Relaxed structures from a DFT study of InAs (F-43m) with Ca on 3.12% of the In sites (5.6×10²⁰ cm⁻³); periodic array of neutral dopants, at the undoped r2SCAN+rVV10 lattice

They can include metastable forms, forms that only their symmetry keeps from distorting, and reference structures, such as a clean host or a free molecule. Many lattices were held, and may come from another functional.

A doped cell (32 As, 1 Ca and 31 In atoms), relaxed in r2SCAN on the undoped crystal's lattice:
64
Lattice="12.1647 0 0 0 12.1647 0 0 0 12.1647" pbc="T T T"
In 6.084 -0.001 0.005
In 3.058 3.06 0.026
In 6.08 6.075 0.006
In 12.163 6.082 0.004
In 9.096 9.097 0.021
Ca 12.151 12.144 0.019
As 7.613 1.519 1.526
As 4.578 4.578 1.533
As 10.645 4.552 1.525
As 1.523 7.61 1.521
As 7.578 7.579 1.529
As 4.552 10.643 1.52
As 1.601 1.605 1.601
As 10.539 10.541 1.621
In 6.086 3.036 3.04
In 3.037 6.086 3.042
In 9.126 6.079 3.038
In 6.078 9.129 3.038
In 3.06 0.032 3.058
In 0.033 3.062 3.065
In 12.138 9.098 3.065
In 9.1 12.136 3.073
As 4.58 1.529 4.585
As 10.645 1.522 4.556
As 1.53 4.583 4.59
As 7.602 4.562 4.561
As 4.562 7.603 4.562
As 10.634 7.579 4.587
As 1.519 10.647 4.551
As 7.576 10.634 4.591
In 0 0 6.084
In 3.036 3.034 6.094
In 9.124 3.039 6.078
In 6.081 6.081 6.084
In 12.161 6.079 6.088
In 3.035 9.126 6.073
In 9.127 9.126 6.089
In 6.074 12.163 6.088
As 1.52 1.515 7.617
As 7.578 1.531 7.582
As 4.56 4.56 7.606
As 10.632 4.579 7.588
As 1.529 7.581 7.581
As 7.604 7.6 7.605
As 4.578 10.63 7.586
As 10.642 10.647 7.613
In 9.103 0.035 9.104
In 6.074 3.037 9.131
In 12.135 3.057 9.107
In 3.036 6.077 9.127
In 9.125 6.085 9.132
In 0.03 9.105 9.101
In 6.089 9.125 9.127
In 3.06 12.132 9.111
As 4.553 1.518 10.648
As 10.564 1.6 10.567
As 1.518 4.555 10.645
As 7.582 4.579 10.64
As 4.587 7.576 10.635
As 10.646 7.611 10.644
As 1.603 10.557 10.565
As 7.61 10.647 10.642
In 9.106 3.059 12.139
In 3.066 9.098 12.132
